DFT results

When Pd5Cu5B2 (F-43m, cubic) is calculated with r²SCAN, the V/N is 12.1 Å^3/atom. In experiments on Pd5Cu5B2 (F-43m), the volume is 12.15 Å³/atom (293 K, diffraction).
When SmBiO3 (R-3) is calculated with HSE06, the V/N is 16.4 Å^3/atom.
We ran r²SCAN on In4S3 (Pnnm, orthorhombic) and found that its V/N is 27.8 Å^3/atom.
When CsAuSiTe3 (P213, cubic) is calculated with r2SCAN+rVV10, the V/N is 35.8 Å^3/atom.
We ran G0W0 with spin-orbit coupling on zircon-type LuPO4 and found that its calculated electronic band gap is 9.22 eV. Measurements on it find a band gap of 8.27 eV (approximate).
We ran r2SCAN+rVV10 on the Ge3Te4 (10-14) surface (R-3m, rhombohedral) (remark: perhaps lowered by a distortion) and found that its surface energy per unit area is 0.38 J m⁻².
When Ba4AgAs (R-3m, rhombohedral) is calculated with r2SCAN+rVV10 (remark: the magnetic order is undecided), the site magnetic moment (max.) is 0.04 Bohr magnetons, the saturation magnetization is 0.03 T and the unsigned degree of spin polarisation at EF is 3 %.
We ran r²SCAN on the (10-10) surface of TiWRe2 (R-3m) and found that its E_vac − EF is 4.17 eV.